Calculated properties

[PET-OMAD-S (machine-learned potential)] CdMg2SbCl3 (P4/mmm, #123), in the unit cell of Mg2CdAsCl3: elastic stiffness constant C44 = 24.04 GPa
[r²SCAN+D3(BJ)] wurtzite InSb: elastic stiffness constant C44 = 18.08 GPa, polycrystalline Poisson's ratio ν (Hill average) = 0.288, estimated Vickers hardness (empirical correlation) = 3.405 GPa, isotropic aggregate VP = 3.654 km s⁻¹, transverse wave speed cT in a polycrystalline solid = 1.995 km s⁻¹, Debye temperature ΘD from the average sound velocity = 203.2 K; vs experiment: InSb (F-43m): Poisson's ratio 0.298 (isotropic average of measured elastic constants), microindentation hardness 225 kgf/mm², longitudinal speed of sound 3.59 km/s (293 K), transverse speed of sound 1.91 km/s (293 K), Debye temperature 206 K (calorimetric)
[PBE] rock-salt InAs (Fm-3m, #225): elastic stiffness constant C44 = 15.39 GPa, polycrystalline Poisson's ratio ν (Hill average) = 0.316, isotropic aggregate VP = 3.807 km s⁻¹, transverse wave speed cT in a polycrystalline solid = 1.973 km s⁻¹, Debye temperature ΘD from the average sound velocity = 228.7 K; vs experiment: InAs (F-43m): Poisson's ratio 0.282 (isotropic average of measured elastic constants), longitudinal speed of sound 4.2 km/s, transverse speed of sound 2.35 km/s; InAs (sphalerite, F-43m): Debye temperature 249 K
[SevenNet-0 (machine-learned potential)] Ge3Hf3N8 (P-6, #174): elastic stiffness constant C44 = 34.50 GPa, polycrystalline Poisson's ratio ν (Hill average) = 0.387, isotropic aggregate VP = 5.212 km s⁻¹, transverse wave speed cT in a polycrystalline solid = 2.236 km s⁻¹, Debye temperature ΘD from the average sound velocity = 305.8 K
[PET-MAD-S 1.6+D3(BJ) (machine-learned potential)] GaInSe2 (R3m, #160): elastic stiffness constant C44 = 10.28 GPa
[PET-MAD-S 1.6 (machine-learned potential)] ScGaAlN3 (P3m1): elastic stiffness constant C44 = 125.1 GPa, polycrystalline Poisson's ratio ν (Hill average) = 0.239, isotropic aggregate VP = 9.076 km s⁻¹, transverse wave speed cT in a polycrystalline solid = 5.315 km s⁻¹, Debye temperature ΘD from the average sound velocity = 824.8 K
[PET-OMat-S (machine-learned potential)] Ti2CrC2N (I4mm): elastic stiffness constant C44 = 132.5 GPa
[SevenNet-0 (machine-learned potential)] HgSbO2 (R-3m) (remark: doubtful: it relaxed to a cell whose proportions differ from the given one's by over 8%): elastic stiffness constant C44 = 0.45 GPa, polycrystalline Poisson's ratio ν (Hill average) = 0.262
[MACE-MPA-0 (machine-learned potential)] K2Sb2ZrS6 (P-3, #147): elastic stiffness constant C44 = 8.00 GPa
[EAM (force field)] NiAg (P3m1, #156): elastic stiffness constant C44 = 33.98 GPa, polycrystalline Poisson's ratio ν (Hill average) = 0.354, isotropic aggregate VP = 4.162 km s⁻¹, transverse wave speed cT in a polycrystalline solid = 1.978 km s⁻¹, Debye temperature ΘD from the average sound velocity = 271.8 K
[PET-OMat-S (machine-learned potential)] Co3SeSi2S (R3m, #160): elastic stiffness constant C44 = 88.20 GPa
[MACE-MPA-0+D3(BJ) (machine-learned potential)] NbTaAg2O6 (R-3, #148): elastic stiffness constant C44 = 63.58 GPa, polycrystalline Poisson's ratio ν (Hill average) = 0.330, isotropic aggregate VP = 5.870 km s⁻¹, transverse wave speed cT in a polycrystalline solid = 2.954 km s⁻¹, Debye temperature ΘD from the average sound velocity = 427.2 K
[PET-OMat-S (machine-learned potential)] AlInN2 (P3m1, #156): elastic stiffness constant C44 = 61.96 GPa
[MACE-MPA-0 (machine-learned potential)] ZnSiN2 (R3m, #160): elastic stiffness constant C44 = 68.50 GPa, polycrystalline Poisson's ratio ν (Hill average) = 0.274, isotropic aggregate VP = 7.746 km s⁻¹, transverse wave speed cT in a polycrystalline solid = 4.322 km s⁻¹, Debye temperature ΘD from the average sound velocity = 646.9 K
[PBE+D3(BJ)] Ga2TeSe (P-6m2, #187): elastic stiffness constant C44 = 10.40 GPa
[MACE-MPA-0 (machine-learned potential)] Sn2ZnCuO6 (R3, #146): elastic stiffness constant C44 = 43.31 GPa, polycrystalline Poisson's ratio ν (Hill average) = 0.371, isotropic aggregate VP = 5.962 km s⁻¹, transverse wave speed cT in a polycrystalline solid = 2.702 km s⁻¹, Debye temperature ΘD from the average sound velocity = 400.1 K
[MACE-MPA-0 (machine-learned potential)] CoNi2Cu (R3m): elastic stiffness constant C44 = 69.89 GPa, polycrystalline Poisson's ratio ν (Hill average) = 0.303, isotropic aggregate VP = 5.814 km s⁻¹, transverse wave speed cT in a polycrystalline solid = 3.091 km s⁻¹, Debye temperature ΘD from the average sound velocity = 460.2 K
[PET-MAD-S 1.6 (machine-learned potential)] NaSr2SiBr (P4mm): elastic stiffness constant C44 = 2.79 GPa, polycrystalline Poisson's ratio ν (Hill average) = 0.246
[MACE-MPA-0 (machine-learned potential)] Al2Ga2PSb3 (P-4m2, #115): elastic stiffness constant C44 = 39.02 GPa, polycrystalline Poisson's ratio ν (Hill average) = 0.291, estimated Vickers hardness (empirical correlation) = 4.275 GPa, isotropic aggregate VP = 4.635 km s⁻¹, transverse wave speed cT in a polycrystalline solid = 2.518 km s⁻¹, Debye temperature ΘD from the average sound velocity = 277.4 K
[GFN1-xTB (tight binding)] CdPb4SeTe4 (R3m, #160): elastic stiffness constant C44 = 35.32 GPa, polycrystalline Poisson's ratio ν (Hill average) = 0.358, isotropic aggregate VP = 3.475 km s⁻¹, transverse wave speed cT in a polycrystalline solid = 1.633 km s⁻¹, Debye temperature ΘD from the average sound velocity = 177.9 K
[r²SCAN+rVV10] AlGaNP (P3m1, #156): elastic stiffness constant C44 = 54.18 GPa
[MACE-MPA-0 (machine-learned potential)] CrZrN2 (P-3m1, #164) (remark: not the ground state): elastic stiffness constant C44 = 79.00 GPa
[MACE-MPA-0 (machine-learned potential)] InScO3 (R3c, #161): elastic stiffness constant C44 = 70.87 GPa, polycrystalline Poisson's ratio ν (Hill average) = 0.308, isotropic aggregate VP = 6.856 km s⁻¹, transverse wave speed cT in a polycrystalline solid = 3.614 km s⁻¹, Debye temperature ΘD from the average sound velocity = 516.6 K
[PET-OMAD-S (machine-learned potential)] Zn2STe (R3m, #160): elastic stiffness constant C44 = 21.07 GPa, polycrystalline Poisson's ratio ν (Hill average) = 0.307, isotropic aggregate VP = 4.243 km s⁻¹, transverse wave speed cT in a polycrystalline solid = 2.239 km s⁻¹, Debye temperature ΘD from the average sound velocity = 260.3 K
[EAM (force field)] TaWAl10 (P312): elastic stiffness constant C44 = 13.73 GPa, polycrystalline Poisson's ratio ν (Hill average) = 0.376, isotropic aggregate VP = 4.274 km s⁻¹, transverse wave speed cT in a polycrystalline solid = 1.906 km s⁻¹, Debye temperature ΘD from the average sound velocity = 249.7 K
[PET-OMAD-S (machine-learned potential)] Li2SbNbO6 (R-3): elastic stiffness constant C44 = 92.09 GPa, polycrystalline Poisson's ratio ν (Hill average) = 0.247, isotropic aggregate VP = 7.055 km s⁻¹, transverse wave speed cT in a polycrystalline solid = 4.091 km s⁻¹, Debye temperature ΘD from the average sound velocity = 616.5 K
[vdW-DF-cx] Sn2SSe (R-3m, #166): elastic stiffness constant C44 = 49.45 GPa, polycrystalline Poisson's ratio ν (Hill average) = 0.259, isotropic aggregate VP = 4.159 km s⁻¹, transverse wave speed cT in a polycrystalline solid = 2.373 km s⁻¹, Debye temperature ΘD from the average sound velocity = 264.7 K
[PET-OMat-S (machine-learned potential)] Pt5CoFe2 (P4/mmm, #123): elastic stiffness constant C44 = 115.0 GPa
[MACE-MPA-0 (machine-learned potential)] AlBNP (P3m1, #156): elastic stiffness constant C44 = 56.43 GPa, polycrystalline Poisson's ratio ν (Hill average) = 0.261, isotropic aggregate VP = 8.746 km s⁻¹, transverse wave speed cT in a polycrystalline solid = 4.972 km s⁻¹, Debye temperature ΘD from the average sound velocity = 724.1 K
[PET-MAD-S 1.6 (machine-learned potential)] In2PSb (P3m1): elastic stiffness constant C44 = 19.41 GPa, polycrystalline Poisson's ratio ν (Hill average) = 0.302, estimated Vickers hardness (empirical correlation) = 3.539 GPa, isotropic aggregate VP = 3.962 km s⁻¹, transverse wave speed cT in a polycrystalline solid = 2.109 km s⁻¹, Debye temperature ΘD from the average sound velocity = 225.4 K
[LDA] B1 VC: elastic stiffness constant C44 = 200.8 GPa, polycrystalline Poisson's ratio ν (Hill average) = 0.223, isotropic aggregate VP = 10.40 km s⁻¹, transverse wave speed cT in a polycrystalline solid = 6.206 km s⁻¹, Debye temperature ΘD from the average sound velocity = 999.2 K; vs experiment: Poisson's ratio 0.22 (298 K)
[LDA] rock-salt ZrN (Fm-3m): elastic stiffness constant C44 = 125.0 GPa, polycrystalline Poisson's ratio ν (Hill average) = 0.252, isotropic aggregate VP = 8.179 km s⁻¹, transverse wave speed cT in a polycrystalline solid = 4.712 km s⁻¹, Debye temperature ΘD from the average sound velocity = 687.1 K; vs experiment: C44 138 GPa (rock salt), Poisson's ratio 0.25, Debye temperature 515 K (B1, calorimetric, computed per mole of metal atoms, not per mole of all atoms, low-temperature specific heat)